First-principles data

| crystal | space group | case | functional | remark | result | expt. |
|---|---|---|---|---|---|---|
| Hf3Si5 | P-62m | - | vdW-DF-C09 | - | volume per atom 16 Å3/atom | - |
| ScIn2AlN4 | Cmmm | -2% uniaxial strain along [001] | r²SCAN | - | a 6.356 angstrom; lattice constant b 9.045 angstrom; cell parameter along the c axis 3.128 angstrom; ρ 6.605 g/cm3; mean distance to the closest neighbouring atom 2.187 angstrom; d_min(N–first shell) 2.130 angstrom | - |
| BaPtCu4 | P-6m2 | - | LDA | - | density of states within about 0.2 eV of the Fermi energy 0.299 states/eV per atom | - |
| SrYRu2Ge2 | P4mm | - | r²SCAN | - | E_form -0.6 eV atom⁻¹ | - |
| Ga2Al2N3P | P3m1 | on the lattice of In2Al2N3P | SevenNet-l3i5 (machine-learned potential) | - | lowest optical phonon frequency at Γ (imaginary shown as negative) 67.69 cm⁻¹ | - |
| InCdVBr6 | P312 | - | r²SCAN | - | lowest optical phonon frequency at Γ (imaginary shown as negative) 25.51 cm⁻¹ | - |
| ordered W0.25Mo0.75N | P3m1 | - | PBEsol | - | E_form -0.3 eV atom⁻¹ | - |
| MgZn3Se2Te2 | P3m1 | biaxially strained by -3.6% in the (0001) plane | SevenNet-0 (machine-learned potential) | - | lowest optical phonon frequency at Γ (imaginary shown as negative) 21.33 cm⁻¹ | - |
| ZrSi2CGe2 | Imm2 | -3% biaxial strain in the (100) plane | r²SCAN | - | density of states within about 0.2 eV of the Fermi energy 0.307 states/eV per atom; average in-plane normal stress (+ tensile, − compressive) -4.757 GPa | - |
| GaAl3As3Sb | Amm2 | - | HISS | - | electron band mass 0.12 m_0 | - |
| TiFeO3 | R3c | - | HSE06 | - | volume per atom 10 Å3/atom | TiFeO3 (R-3): volume = 10.53 Å³/atom (diffraction) |
| BaSrZnO2Br2 | Cm | - | PBEsol | - | B_0 41 GPa | - |
| scheelite-type CaMoO4 | I41/a | +3% uniaxial strain along [110] | GLLB-SC | - | computed direct gap E_g,dir 5.729 eV | unstrained CaMoO4 (I41/a): band gap = 4.76 eV (single crystal, optical absorption edge) |
| CaGeTe2 | R-3m | - | rSCAN | doubtful: it includes the strain energy of another functional's geometry | E_form -0.9 eV atom⁻¹ | - |
| Sb2S3 | P21/c | - | r2SCAN+D3(BJ) | without LO-TO splitting | top zone-centre optical mode 352 cm⁻¹ | - |
| ordered CdSe0.75Te0.25 | Cm | - | MACE-MPA-0 (machine-learned potential) | - | E_form -0.6 eV atom⁻¹ | - |
| zinc-blende GaAs | F-43m | +0.75% shear strain between [110] and [001] | r2SCANh | - | computed band gap 1.5 eV | unstrained GaAs (sphalerite, F-43m): band gap = 1.42 eV (298 K) |
| SrPbMgO2ICl | Cm | - | r²SCAN | - | volume per atom 23 Å3/atom | - |
| Pd4CuIn | P3m1 | - | SevenNet-0 (machine-learned potential) | - | Hill shear modulus 35.84 GPa; Young's modulus E in the Hill approximation 98.52 GPa; C11 172.9 GPa; C12 124.7 GPa; C13 93.69 GPa; C33 206.7 GPa | - |
| NaLiSrSiO4 | I-4 | -2% biaxial strain in the (001) plane | PBEsol | - | lowest optical phonon frequency at Γ (imaginary shown as negative) 136.8 cm⁻¹; average electronic part of the relative permittivity 3.024; direction-averaged n(0) 1.739; birefringence n_∥ − n_⊥ relative to the optic axis 0.020 | - |
| Au2In | Cmc21 | - | HISS | doubtful: it relaxed to a cell whose proportions differ from the given one's by over 8% | computed band gap 0.0 eV | - |
| SrAgI2Br | C2 | at the lattice parameters of BaAgI2Br | HSE06 | - | computed band gap 3.5 eV | - |
| VMoS4 | Amm2 | - | rVV10 | - | density of states within about 0.2 eV of the Fermi energy 0.560 states/eV per atom | - |
| Au2SnSb | R-3m | biaxially strained by +0.75% in the (11-20) plane | PBEsol | - | volume per atom 23 Å3/atom | - |